RPBE+D3 predicts that an ultrathin sheet of Bi2Te2S (double layer, interlayer rotation 180°, Te at the S top site) has a computed band gap Eg of 0.80 eV.
DFT-PBE gives monoclinic LiNaSb2Se4 (space group P21/m) (2/2 superlattice) a hole conductivity effective mass (directional harmonic mean) of 0.403 m_0.
hybrid DFT (HSE06) predicts that an ultrathin sheet of LuLaGeI2 (double layer, interlayer rotation 180°, I at the Lu top site) (remark: doubtful: the run may have ended in a false, metastable or unconverged electronic or spin state) has a computed band gap Eg of 0.28 eV.
DFT (r2SCAN) predicts that rhombohedral bismuth has a cell volume per atom of 36.7 Å^3/atom. Measurements on it find a volume of 35.38 Å³/atom (diffraction).
LDA (VWN) gives a sheet of TiSeTe an electronic DOS in a window of about ±0.2 eV centered on the Fermi energy of 0.463 states/eV per atom.
DFT-PBE predicts that tetragonal ordered W0.75Mo0.25 (space group P42/mmc) has a formation enthalpy of 0.08 eV/atom.
MACE-MPA-0+D3(BJ) (machine-learned potential) predicts that SiGeS4 (space group Pbcm) (2 + 2 superlattice) has a formation enthalpy of -0.56 eV/atom.
PBE+D3(BJ) gives trigonal GeSSe (space group P3m1) a formation enthalpy of -0.24 eV/atom.
DFT (r2SCAN) predicts that orthorhombic Al4PAs2Sb (space group Amm2) has a formation enthalpy of -0.52 eV/atom.
SevenNet-0 (machine-learned potential) predicts that orthorhombic NbTaAsP (space group Imm2) (1/1 superlattice) has a bulk elastic modulus of 171 GPa.
rVV10 predicts that orthorhombic Al2GaTiSb2As2 (space group Pmm2) (4/4 superlattice) has a cell volume per atom of 27.5 Å^3/atom.
DFT (LDA) gives monoclinic Cd2Pb2Se2TeS (space group Pc) (2/2 superlattice) a formation enthalpy of -0.45 eV/atom.